{"compound": "AlAs₂Ga₂InP₂", "space_group": "Cm", "method": "r2SCAN meta-GGA", "length of lattice vector a [Å]": 13.32, "cell parameter along the b axis [Å]": 4.001, "cell length c [Å]": 6.960, "ρ_calc [g/cm^3]": 4.482, "average distance from each atom to its closest neighbor [Å]": 2.415, "conventional unit-cell parameter β [degrees]": 100.0}
{"compound": "CdTe₂Zn", "space_group": "Pmm2", "system": "(001) in-plane biaxial strain of +1%", "method": "HSE06 hybrid DFT", "length of lattice vector a [Å]": 4.523, "cell parameter along the b axis [Å]": 4.523, "cell length c [Å]": 18.96, "ρ_calc [g/cm^3]": 5.559, "average distance from each atom to its closest neighbor [Å]": 2.737, "minimum distance from Te to its nearest neighbors [Å]": 2.691}
{"compound": "V5Mo", "space_group": "P-3m1", "system": "-1.2% biaxial strain in the (0001) plane", "method": "r2SCAN meta-GGA", "length of lattice vector a [Å]": 4.201, "cell length c [Å]": 5.315, "ρ_calc [g/cm^3]": 7.167, "average distance from each atom to its closest neighbor [Å]": 2.568, "minimum distance from V to its nearest neighbors [Å]": 2.558, "d_max from V to its first coordination shell [Å]": 3.047}
{"compound": "Al₂GaInP₄", "space_group": "P4̄2m", "system": "+1.6% axial strain in the [001] direction", "method": "r2SCAN meta-GGA", "length of lattice vector a [Å]": 5.551, "cell length c [Å]": 5.643, "ρ_calc [g/cm^3]": 3.460, "average distance from each atom to its closest neighbor [Å]": 2.401, "minimum distance from In to its nearest neighbors [Å]": 2.520, "d_max from In to its first coordination shell [Å]": 2.520}
{"compound": "CFe₂Ga₂Y", "space_group": "P4/mmm", "method": "r2SCAN meta-GGA", "length of lattice vector a [Å]": 3.828, "cell length c [Å]": 5.500, "ρ_calc [g/cm^3]": 7.252, "average distance from each atom to its closest neighbor [Å]": 2.225, "minimum distance from C to its nearest neighbors [Å]": 1.914, "d_max from C to its first coordination shell [Å]": 1.914}
{"compound": "MgSe₃Zn₂", "space_group": "I4̄m2", "system": "(001) in-plane biaxial strain of -2%", "method": "r2SCAN meta-GGA", "length of lattice vector a [Å]": 3.984, "cell length c [Å]": 17.73, "ρ_calc [g/cm^3]": 4.627, "average distance from each atom to its closest neighbor [Å]": 2.466, "minimum distance from Mg to its nearest neighbors [Å]": 2.540, "d_max from Mg to its first coordination shell [Å]": 2.540}
{"compound": "K₂Rb₂SSe", "space_group": "Pmn2₁", "method": "r2SCAN meta-GGA", "length of lattice vector a [Å]": 5.090, "cell parameter along the b axis [Å]": 8.395, "cell length c [Å]": 9.634, "ρ_calc [g/cm^3]": 2.906, "average distance from each atom to its closest neighbor [Å]": 3.267, "minimum distance from K to its nearest neighbors [Å]": 3.169}
{"compound": "CaIr₃Ti₂", "space_group": "P4/mmm", "method": "DFT (PBEsol)", "length of lattice vector a [Å]": 3.030, "cell length c [Å]": 10.57, "ρ_calc [g/cm^3]": 12.19, "average distance from each atom to its closest neighbor [Å]": 2.664}
{"compound": "Cu2GeS2Se", "space_group": "Imm2", "system": "+1% biaxial strain in the (001) plane", "method": "r2SCAN meta-GGA", "length of lattice vector a [Å]": 3.869, "cell parameter along the b axis [Å]": 11.38, "cell length c [Å]": 5.314, "ρ_calc [g/cm^3]": 4.869, "average distance from each atom to its closest neighbor [Å]": 2.286, "minimum distance from Ge to its nearest neighbors [Å]": 2.231}
{"compound": "2H-SnS2", "space_group": "P-3m1", "method": "r2SCAN+D3(BJ)", "length of lattice vector a [Å]": 3.658, "cell length c [Å]": 5.945, "ρ_calc [g/cm^3]": 4.407, "average distance from each atom to its closest neighbor [Å]": 2.569, "minimum distance from Sn to its nearest neighbors [Å]": 2.569, "d_max from Sn to its first coordination shell [Å]": 2.569, "experiment": "a = 3.65, c = 5.9 Å (1T layered), density = 4.5 g/cm³ (berndtite, synthetic)"}
{"compound": "Al₃As₃GaP", "space_group": "Cm", "method": "r2SCAN meta-GGA", "length of lattice vector a [Å]": 13.19, "cell parameter along the b axis [Å]": 3.978, "cell length c [Å]": 6.887, "ρ_calc [g/cm^3]": 3.794, "average distance from each atom to its closest neighbor [Å]": 2.415, "conventional unit-cell parameter β [degrees]": 100.1}
{"compound": "aluminum monoselenide (AlSe)", "space_group": "R3m", "method": "r2SCAN+D3(BJ)", "length of lattice vector a [Å]": 3.740, "cell length c [Å]": 24.63, "ρ_calc [g/cm^3]": 3.539, "average distance from each atom to its closest neighbor [Å]": 2.442, "shortest Al–X distance (X any atom) [Å]": 2.442}
{"compound": "GeSi₄Sn", "space_group": "P3m1", "method": "DFT (PBEsol)", "length of lattice vector a [Å]": 3.989, "cell length c [Å]": 19.68, "ρ_calc [g/cm^3]": 3.720, "average distance from each atom to its closest neighbor [Å]": 2.406}
{"compound": "IST (In₃SbTe₂)", "space_group": "Immm", "system": "external pressure of 1.5 GPa", "method": "r2SCAN meta-GGA", "length of lattice vector a [Å]": 4.332, "cell parameter along the b axis [Å]": 6.089, "cell length c [Å]": 12.99, "ρ_calc [g/cm^3]": 6.991, "average distance from each atom to its closest neighbor [Å]": 3.019, "minimum distance from In to its nearest neighbors [Å]": 2.990}
{"compound": "SSb", "space_group": "P3̄m1", "method": "r2SCAN+D3(BJ)", "length of lattice vector a [Å]": 3.954, "cell length c [Å]": 22.66, "ρ_calc [g/cm^3]": 4.996, "average distance from each atom to its closest neighbor [Å]": 2.734, "minimum distance from Sb to its nearest neighbors [Å]": 2.666, "d_max from Sb to its first coordination shell [Å]": 2.899}
{"compound": "P₂SiZr", "space_group": "Pm", "method": "DFT (PBEsol)", "length of lattice vector a [Å]": 3.650, "cell parameter along the b axis [Å]": 3.621, "cell length c [Å]": 5.277, "ρ_calc [g/cm^3]": 4.594, "average distance from each atom to its closest neighbor [Å]": 2.361, "conventional unit-cell parameter β [degrees]": 110.1}
{"compound": "K₂Li₂O₄Th", "space_group": "C2/m", "system": "(001) in-plane biaxial strain of -1.5%", "method": "DFT (PBEsol)", "length of lattice vector a [Å]": 12.04, "cell parameter along the b axis [Å]": 3.563, "cell length c [Å]": 8.714, "ρ_calc [g/cm^3]": 4.624, "average distance from each atom to its closest neighbor [Å]": 2.173, "minimum distance from Li to its nearest neighbors [Å]": 1.919}
{"compound": "cubic STO", "method": "r2SCAN meta-GGA", "length of lattice vector a [Å]": 3.907, "ρ_calc [g/cm^3]": 5.109, "average distance from each atom to its closest neighbor [Å]": 2.115, "mean Ti–neighbor distance (6 nearest neighbors) [Å]": 1.953, "experiment": "a = 3.905 Å (cubic perovskite, single crystal, XRD), density = 5.15 g/cm³ (cubic)"}
{"compound": "Zr3SSeTe4", "space_group": "P3m1", "system": "-1% biaxial strain in the (0001) plane", "method": "r2SCAN+rVV10", "length of lattice vector a [Å]": 3.859, "cell length c [Å]": 19.77, "ρ_calc [g/cm^3]": 5.827, "average distance from each atom to its closest neighbor [Å]": 2.776, "minimum distance from S to its nearest neighbors [Å]": 2.568, "d_max from S to its first coordination shell [Å]": 2.568}
{"compound": "Al₃Ga₅Se₇Te", "space_group": "P3m1", "method": "r2SCAN+D3(BJ)", "length of lattice vector a [Å]": 3.792, "cell length c [Å]": 32.63, "ρ_calc [g/cm^3]": 4.537, "average distance from each atom to its closest neighbor [Å]": 2.462, "minimum distance from Se to its nearest neighbors [Å]": 2.454, "d_max from Se to its first coordination shell [Å]": 2.467}
{"compound": "C₂N₂PbS₂", "space_group": "C2/c", "method": "r2SCAN meta-GGA", "length of lattice vector a [Å]": 9.834, "cell parameter along the b axis [Å]": 6.572, "cell length c [Å]": 8.217, "ρ_calc [g/cm^3]": 4.045, "average distance from each atom to its closest neighbor [Å]": 1.519, "conventional unit-cell parameter β [degrees]": 90.57, "experiment": "a = 9.613, b = 6.531, c = 8.191 Å (single crystal, 100 K, single-crystal X-ray diffraction, on the paper's own axes), density = 3.82 g/cm³ (given as specific gravity)"}
{"compound": "BaFScSi", "space_group": "P4/nmm", "method": "HSE06 hybrid DFT", "length of lattice vector a [Å]": 4.638, "cell length c [Å]": 9.374, "ρ_calc [g/cm^3]": 3.777, "average distance from each atom to its closest neighbor [Å]": 2.698, "minimum distance from Ba to its nearest neighbors [Å]": 2.691, "d_max from Ba to its first coordination shell [Å]": 2.691}
{"compound": "AtO₂Sb", "space_group": "Cmcm", "system": "(001) in-plane biaxial strain of -2%", "method": "r2SCAN+D3(BJ)", "length of lattice vector a [Å]": 3.751, "cell parameter along the b axis [Å]": 20.70, "cell length c [Å]": 4.034, "ρ_calc [g/cm^3]": 7.713, "average distance from each atom to its closest neighbor [Å]": 2.268, "minimum distance from Sb to its nearest neighbors [Å]": 1.916}
{"compound": "CuNi₂Pt₂Ru₃", "space_group": "Fmmm", "system": "(001) in-plane biaxial strain of -1%", "method": "DFT (PBEsol)", "length of lattice vector a [Å]": 7.227, "cell parameter along the b axis [Å]": 7.306, "cell length c [Å]": 7.751, "ρ_calc [g/cm^3]": 14.19, "average distance from each atom to its closest neighbor [Å]": 2.569, "minimum distance from Ru to its nearest neighbors [Å]": 2.569}